Calculated properties

1. HfZrC2 (P4/nmm): DFT-r2SCAN density of electronic states g(E) within roughly 0.2 eV on either side of the Fermi level 0.126 states/eV per atom
2. Mo (Im-3m), +4.5% shear strain between [110] and [001]: DFT-r2SCAN density of electronic states g(E) within roughly 0.2 eV on either side of the Fermi level 0.561 states/eV per atom, Fermi-surface average of vF 8.464 10⁵ m/s, isotropically averaged Drude plasma energy 8.730 eV, orientation-averaged ρλ product 6.152 10⁻¹⁶ Ω m², strain-induced change in total energy 10.64 meV atom⁻¹, shear stress τ 4.619 GPa; vs experiment: Mo (Im-3m): product of resistivity and mean free path 7.7 10⁻¹⁶ Ω m² (film, 295 K, by Fuchs' model, Fuchs-Sondheimer fit of resistivity against thickness); unstrained Mo (Im-3m): plasma energy 5.78 eV (from infrared Drude fit, optical)